Simulation summary

When GaP (F-43m) is measured, the volume is 20.24 Å³/atom (diffraction). At the PBE+D3(BJ) level, zinc-blende gallium phosphide shows a volume of 21 Å³ per atom.
Measurements on Sb2SeTe2 (R-3m) find a volume of 30.32 Å³/atom (302 K, diffraction). At the PET-MAD-S 1.6 (machine-learned potential) level, monoclinic Sb2SeTe2 in P2_1/m shows a volume of 32 Å³ per atom.
At the DFT-PBEsol level, monoclinic cobalt nickel platinum silicide (CoNiPt6Si8) in Cm shows a volume of 14 Å³ per atom.
At the SevenNet-0 (machine-learned potential) level, tetragonal ordered Ga0.5Al0.5P in P-4m2 shows a volume of 21 Å³ per atom.
At the r2SCAN+D3(BJ) level, monoclinic Sn2AsPCl2 in Pm shows a volume of 29 Å³ per atom.
According to DFT-PBE, monoclinic ordered Sn0.375Si0.25Ge0.375 in Cm has a volume of 27 Å³ per atom.
According to SevenNet-0 (machine-learned potential), Ca4SbAsSe in P3m1 has a volume of 33 Å³ per atom.
According to PBE+D3(BJ), InPN2 in P3m1 has a volume of 14 Å³ per atom.
According to DFT-PBE, rhombohedral lithium tantalum niobium oxide (Li2TaNbO6) in R3 has a volume of 11 Å³ per atom.
Experiment gives WCo3 (P63/mmc) a volume of 11.69 Å³/atom (diffraction). At the MACE-MPA-0 (machine-learned potential) level, orthorhombic WCo3 intermetallic in Pmmm shows a volume of 12 Å³ per atom.
According to DFT-PBEsol, orthorhombic TlInBi2 intermetallic in Pmma has a volume of 29 Å³ per atom.
At the PET-OMat-S+D3(BJ) (machine-learned potential) level, hexagonal InGaSSe in P-6m2 shows a volume of 25 Å³ per atom.
According to DFT-PBE, monoclinic BST50 in Cm has a volume of 13 Å³ per atom.
At the DFT-r2SCAN level, monoclinic palladium platinum silicide (PdPtSi) in Pm shows a volume of 14 Å³ per atom.
At the DFT (LDA) level, CuAu-ordered GaAs0.5P0.5 in P-4m2 shows a volume of 21 Å³ per atom.
When GeS (Pnma) is measured, the volume is 20.48 Å³/atom (diffraction). According to PET-MAD-S 1.6 (machine-learned potential), cubic germanium monosulfide in Fm-3m has a volume of 20 Å³ per atom.
According to DFT-PBE, cubic ordered Al0.75Ga0.25Sb in P-43m has a volume of 30 Å³ per atom.
At the DFT (LDA) level, triclinic ordered Si0.375Ge0.625 in P1 shows a volume of 20 Å³ per atom.
According to MEAM (force field), CoPd in R-3m has a volume of 13 Å³ per atom.
In experiments on Ge2N2O (Cmc21), the volume is 13.68 Å³/atom (diffraction). According to SevenNet-l3i5 (machine-learned potential), orthorhombic Ge2N2O in Cmc2_1 has a volume of 14 Å³ per atom.
Experimentally, WIr (Pmma) has a volume of 14.78 Å³/atom (diffraction). According to DFT-PBEsol, B19 WIr in Pmma has a volume of 15 Å³ per atom.
According to PET-OMat-S (machine-learned potential), triclinic Pb10S8TeSe in P-1 has a volume of 28 Å³ per atom.
When Zr (P63/mmc) is measured, the volume is 23.28 Å³/atom (diffraction). At the DFT-PBE level, hexagonal close-packed zirconium shows a volume of 23 Å³ per atom.
At the PBE+D3(BJ) level, monoclinic BiSbSeTe2 in C2/m shows a volume of 31 Å³ per atom.